Computed values

Within r²SCAN, CoNiO$_{3}$ [R$\bar{3}$] is found to have a largest spin moment on one atom of 1.580 μB.
Experimentally, unstrained SbNbO4 (Pna21) has a volume of 13.47 Å³/atom (diffraction). stibiocolumbite (SbNbO$_{4}$) (+1% biaxial strain parallel to (001)) was studied in GGA-PBEsol, where its volume equals 14 Å³/atom.
Al$_{4}$N$_{3}$P [P$\bar{4}$3m] was studied in optB88-vdW, where its formation energy equals -1.2 eV/atom.
Cd$_{4}$Zn$_{2}$S$_{3}$Se$_{3}$ [P3m1] was studied in GGA-PBEsol, where its mean electron effective mass equals 0.09 m_e.
As measured, unstrained Co3Sn2S2 (shandite, R-3m) has a saturation moment per atom of 0.13 μB. Within GGA-PBE, Co3Sn2S2 [R-3m] (+1% biaxial strain in the (0001) plane, other dimensions held) is found to have a net magnetic moment of 0.1 μB/atom.
CoCuSn$_{2}$ [P$\bar{3}$m1] (-0.5% biaxial strain parallel to (11$\bar{2}$0)) was studied in PET-MAD-S 1.6 (machine-learned potential), where its energy relative to the unstrained cell equals 0.388 meV/atom and its mean in-plane stress, positive in tension equals -0.700 GPa.
Within r²SCAN+rVV10, CrNbN$_{2}$ [P$\bar{6}$m2] (FM) is found to have a volume of 10 Å³/atom.
Within RPBE, CdSc$_{2}$O$_{4}$ [Fd$\bar{3}$m] is found to have a volume of 14 Å³/atom.